Simulation summary

* barium digermanide (space group I4/mmm): hybrid DFT (HSE06) (remark: doubtful: it includes the strain energy of another functional's geometry) ΔHf -0.28 eV atom⁻¹
* AgHBr2 (space group I4/mcm): rSCAN (remark: doubtful: it includes the strain energy of another functional's geometry) ΔHf -0.37 eV atom⁻¹
* Ge6H16O4P2 (space group P-1): DFT (LDA) (remark: doubtful: it includes the strain energy of another functional's geometry) ΔHf -0.40 eV atom⁻¹
* intermetallic TiCo2Al (space group P4/mmm): DFT (PBEsol) ΔHf -0.56 eV atom⁻¹ [measured: TiCo2Al (Fm-3m): formation enthalpy = -220 kJ/mol (powder, 298 K, high-temperature direct synthesis calorimetry)]
* Ta2Ge3 (tantalum germanide) (space group C2/m): MACE-MPA-0 (machine-learned potential) ΔHf -0.12 eV atom⁻¹
* Fe4As3PSe4 (space group P-1), P-1 order with 40% unlike pairs: hybrid DFT (HSE06) ΔHf -0.05 eV atom⁻¹
* Nb2ZrTaW4Si4 (space group Amm2): MS-B86bl ΔHf -0.34 eV atom⁻¹
* Pt4In (space group Imma): DFT (LDA) (remark: doubtful: it includes the strain energy of another functional's geometry) ΔHf -0.23 eV atom⁻¹